kolbeckite (ScPO4·2H2O): calculated and measured properties

Density: calculated: r²SCAN+rVV10 2.39 g/cm³; DFT (r2SCAN) 2.35 g/cm³ | measured: 2.35 g/cm³ (kolbeckite, measured specific gravity)
Formation energy: calculated: r²SCAN+rVV10 -2.133 eV/atom; DFT (r2SCAN) -2.101 eV/atom | measured: -2421 kJ/mol for ScPO4(H2O)2, or -2.091 eV/atom (formation enthalpy, 298 K)
Volume: calculated: DFT (r2SCAN) 10.36 Å³/atom; the RPA on the volume (on r²SCAN's orbitals) 10.32 Å³/atom; r²SCAN+rVV10 10.2 Å³/atom | measured: 10.27 Å³/atom (293 K, diffraction)